Computed values

Compound  Space group  System  Method  Remark  Result  experiment
TiNbN  P4/nmm  -  HISS  -  lowest q = 0 optical phonon frequency ν_opt (minus sign if imaginary) 134.6 cm^-1  -
ordered Cs0.5Rb0.5H2N  Pm  -1.5% biaxial strain parallel to (001)  LAK  -  computed band gap 2.45 eV  -
ordered In0.5Ga0.5AlO3  R-3  -  r²SCAN+D3(BJ)  doubtful  hole conductivity effective mass (directional harmonic mean) 1.902 m_0  -
SnSi4O9  C2  -  r²SCAN  -  mass per unit volume 3.987 g/cc; average nearest-neighbor distance 1.675 angstrom; unit cell dimension a 7.080 angstrom; b lattice parameter 11.11 angstrom; unit-cell edge length c 4.349 angstrom; lattice angle β of the conventional cell 114.1 degrees  -
cubic lanthanum ferrite  Pm-3m  -  BLYP  -  average DOS within approximately ±0.2 eV of the Fermi level 0.481 states/eV per atom; spin polarization ratio near the Fermi energy -55.49 %; largest atomic spin magnetic moment 2.792 Bohr magnetons  LaFeO3 (orthorhombic perovskite, Pnma): ordered moment 3.9 μB (for Fe)
Sn3NO4F3  R3  under an applied pressure of 10 GPa  r²SCAN  -  lowest q = 0 optical phonon frequency ν_opt (minus sign if imaginary) 45.63 cm^-1  -
KLiSO4 (lithium potassium sulfate)  F-43m  -  HSE  -  computed band gap 6.57 eV  -
MgPb5ZnTe7  R3m  lattice parameters set to MgCd5ZnTe7 values  r²SCAN  -  lowest q = 0 optical phonon frequency ν_opt (minus sign if imaginary) -39.14 cm^-1  -
Hf3Zr  Cmmm  -  HSEsol  -  average DOS within approximately ±0.2 eV of the Fermi level 1.113 states/eV per atom; mean magnitude of the group velocity on the Fermi surface 4.826 10⁵ m/s  -
MoCo3  Pm-3m  -  OFR2  -  atomic volume 11.1 Å3/atom  MoCo3 (P63/mmc): volume 11.69 Å³/atom (diffraction)
Zn3Ga2Se6  R3  uniaxially strained by +1% along [0001]  SG4  -  strain energy 0.584 meV per atom; uniaxial stress (+ tensile, − compressive) 0.917 GPa  -
LaYS2  P4/mmm  -  HSE  -  elastic Debye temperature θ_D 341.3 K  -
MgCdSn2P4  I-4  -  DD-RSH-CAM  -  computed E_g (direct) 1.555 eV  -
SrLaPS  R3m  -  GGA-PBEsol  -  hole conductivity effective mass (directional harmonic mean) 0.612 m_0  -
Na3GaI4  I4/mmm  -  PET-OMat-S (machine-learned potential)  -  B_0 16 GPa  -
CdSe (cadmium selenide)  R3m  uniaxially strained by -1% along [1-100]  GGA-PBEsol  without LO-TO splitting  highest Γ-point phonon frequency 197 cm^-1  -
Sn4Ge2Si3C3  P1  -  GAM  -  atomic volume 20.5 Å3/atom  -
CaZr2Ir2  I4/mmm  -3% biaxial strain parallel to (001)  LDA  -  average DOS within approximately ±0.2 eV of the Fermi level 0.657 states/eV per atom  -
CoAu3  R-3m  -  EAM (force field)  -  Voigt–Reuss–Hill shear modulus 36.70 GPa; modulus of elasticity (Hill average) 102.9 GPa; elastic modulus C11 239.9 GPa; elastic modulus C12 152.2 GPa; elastic modulus C13 136.3 GPa; elastic modulus C33 239.2 GPa  -
ordered Ta0.5Nb0.5Au  P4/mmm  lattice parameters set to TaNbPd2 values  MS0  -  average DOS within approximately ±0.2 eV of the Fermi level 0.672 states/eV per atom  -
InBiO4  Cmmm  -  r²SCAN  -  formation energy -1.33 eV atom⁻¹  -
ordered LiMg0.5Zn0.5  Fm-3m  -  LDA  -  atomic volume 15.3 Å3/atom  -
ordered Ba2Si0.5Ge0.5O4  Pmn21  under an applied pressure of 8 GPa  rigid-ion Morse (force field)  -  atomic volume 15.4 Å3/atom  -
OsAs4  C2221  -  r²SCAN  doubtful  effective mass of electrons 0.59 m_0  -